Computed values

| Formula | Symmetry | Case | Theory | Computed band gap [eV] | measured |
|---|---|---|---|---|---|
| double perovskite FeNaCs2Cl6 | No. 225 | r2SCAN+U+rVV10 relaxed structure | PBEsol with its own U and V | 2.02 | band gap 2.48 eV (cubic ordered double perovskite, single crystal, 90 K, optical absorption) |
| SnCs2P2Se6 | No. 14 | using the r2SCAN-rVV10 relaxed structure | LC-ωPBE | 7.39 | band gap 2.06 eV (monoclinic) |